Formula & Space group & System & Theory & Remark & Result & experimental value \\
\hline
In2Te (indium telluride) & C2/m, no. 12 & - & PET-MAD-S 1.6 (machine-learned potential) & doubtful & volume 30.6 Å³/atom & - \\
alpha-copper gallium oxide & - & - & SCAN & - & calculated VBM–CBM gap 1.25 eV & band gap 2.55 eV (powder, optical absorption) \\
TaTiIr10 intermetallic & Pmmm, no. 47 & 1/1 superlattice & r²SCAN & - & formation enthalpy -0.48 eV atom⁻¹ & - \\
Y2AgMg & Fm-3m & - & r²SCAN & - & formation enthalpy -0.18 eV atom⁻¹ & - \\